Computed values

Task: estimate the SevenNet-l3i5 (machine-learned potential) result for lanthanum substituting for magnesium in monoclinic Zn<sub>2</sub>MgO<sub>3</sub> (P2<sub>1</sub>, No. 4) (1 in 4).
Answer: substitution energy 0.2 eV

Task: estimate the r²SCAN+D3(BJ) result for a sheet of hexagonal indium monosulfide (P6<sub>3</sub>/mmc, No. 194) (4 layers).
Answer: ionization potential 6.1 eV

Task: estimate the SevenNet-0+D3(BJ) (machine-learned potential) result for rhombohedral LaNaOSe (R3m, No. 160) (remark: doubtful: the cell is unstable against strain in DFT).
Answer: elastic constant C44 17.11 GPa

Task: estimate the DFT (PBE) result for the (0001) facet of hexagonal IrMn<sub>3</sub> (P6<sub>3</sub>/mmc, No. 194) (4.0 Å film) (remark: doubtful).
Answer: density of states within about 0.2 eV of the Fermi level 1.203 states/eV per atom

Task: estimate the DFT (PBE) result for the (11-20) facet of trigonal Ge<sub>5</sub>Si<sub>2</sub>C (P3m1, No. 156) (9.4 Å film) (remark: doubtful: it includes the strain energy of another functional's geometry).
Answer: surface energy 0.7 J/m2

Task: estimate the DFT (PBE) result for cubic Si<sub>3</sub>GeC<sub>4</sub> (P-43m, No. 215).
Answer: shear modulus (Hill average) 175.2 GPa, Young's modulus (Hill average) 407.8 GPa, energy of mixing from SiC and GeC in the F-43m structure 6.720 meV/atom, Poisson's ratio (Hill average) 0.164, Vickers hardness (empirical estimate) 26.45 GPa and longitudinal speed of sound in a polycrystal 10.57 km/s

Q: What does DFT (r2SCAN) give for MnSbSe2I (C2/m)?
A: The largest spin moment on one atom is 4.450 μB.

Q: What does PBE+D3(BJ) give for monoclinic GaIn<sub>2</sub>Se<sub>2</sub>S (Cm, No. 8)?
A: The mean distance from In to its 4 nearest neighbours is 2.648 Å.

Q: What does DFT (PBEsol) give for the (110) facet of beta-brass (ZnCu) (Pm-3m, No. 221) (8.2 Å film)?
A: The surface energy is 1.4 J/m2.

Task: estimate the DFT (PBEsol) result for the (100) facet of orthorhombic ScLa<sub>3</sub> (Imm2, No. 44) (7.2 Å film).
Answer: mean distance to the nearest neighbour 3.339 Å, distance between the film's outermost nuclei 5.525 Å and shortest distance between two atoms 3.240 Å

Task: estimate the PBE0@PBE result for the (110) facet of orthorhombic Ge<sub>2</sub>N<sub>2</sub>O (Cmc2<sub>1</sub>, No. 36) (14.8 Å film).
Answer: electron affinity 3.6 eV

Task: estimate the PBE+D3(BJ) result for a neutral Sb vacancy in L-SbOF (Pnma) (24-atom cell).
Answer: mean outward shift of the defect site's first shell of neighbours 0.258 Å and largest shift of a host atom 1.025 Å

When AlGaO3 (alloy, R-3c) is measured, the band gap is 6.45 eV (film, XPS energy-loss onset).
Task: estimate the HSE06@PBE result for the (100) surface of monoclinic AlGaO3 (C2/m) (17.7 Å film).
Answer: calculated smallest direct gap 5.159 eV

Q: What does DFT (PBE) give for the (11-20) facet of trigonal AlGaNAs (P3m1, No. 156) (5.3 Å film)?
A: The calculated smallest direct gap is 0.919 eV.

Experiment gives Sn (I41/amd) a mean surface energy of 0.68 J/m² (at the melting point).
Task: estimate the DFT (PBE) result for the (100) facet of white tin (tin) (8.9 Å film).
Answer: surface energy 0.4 J/m2

Task: estimate the PBE+U result for the (0001) surface of geikielite (MgTiO3) (R-3) (13.9 Å film).
Answer: electron affinity 1.6 eV